Simulation summary

When BaSrI4 [Pm] is calculated with r²SCAN+rVV10, the net spin moment is 0.00 Bohr magnetons per atom.

We ran anisotropic Eliashberg theory in PBEsol on AgO [P4_2/mmc] and found that its anisotropic Eliashberg T_c is 6.6 K.

We ran r²SCAN+U on Ra2GdWO6 [P-6m2] (remark: the magnetic order is undecided) and found that its net spin moment is 0.27 Bohr magnetons per atom.

When Li3NiFe5F18 [P321] is calculated with r²SCAN+U, the ρ_calc is 3.85 g/cm3.

We ran DFT (PBE) on Sc2ZrNi4Si4 [Immm] and found that its computed bandgap energy is 0.00 eV.

We ran r2SCAN meta-GGA on LiV2Ru4As [P4/mmm] and found that its bulk elastic modulus is 240 GPa.

When ScCrO3 [R-3] is calculated with r²SCAN+rVV10, the net spin moment is 0.00 Bohr magnetons per atom.

We ran rev-vdW-DF2 on BeZrTe [R-3m] and found that its ρ_calc is 5.96 g/cm3, its E_hull (compound itself excluded from the hull) is 238 meV per atom and its Fermi-level density of states is 0.90 per eV per atom.

We ran r2SCAN meta-GGA on BaIrPH [P4/nmm] and found that its volume per atom is 19.1 Å^3/atom.

We ran DFT (PBE) on K3Au3Bi2 [R-3m] and found that its ρ_calc is 7.16 g/cm3 and its cohesive energy (E_coh) is 2.48 eV/atom.

When BaZn4SiP2 [P4/mmm] is calculated with r2SCAN meta-GGA, the ΔH_f is -0.45 eV/atom.

When KFeTeO6 [P312] is calculated with r²SCAN+rVV10, the volume per atom is 14.3 Å^3/atom.

In experiments on MgF2 (P42/mnm), the formation enthalpy is -1124.2 kJ/mol (298 K). We ran DFT (PBE) on MgF2 [R-3m] (non-spin-polarized) and found that its ΔH_f is -3.42 eV/atom.

When TlAlTe2 [I-4m2] is calculated with r2SCAN meta-GGA, the net spin moment is 0.00 Bohr magnetons per atom.

In the lab, SrCrF4 (I4/mcm) shows a volume of 14.64 Å³/atom (diffraction). When SrCrF4 [I4/mcm] is calculated with r²SCAN+U+rVV10, the volume per atom is 14.4 Å^3/atom.

When Pr2AlSb4 [P-4m2] is calculated with r²SCAN+rVV10, the ρ_calc is 6.57 g/cm3 and the Fermi-level density of states is 0.252 per eV per atom.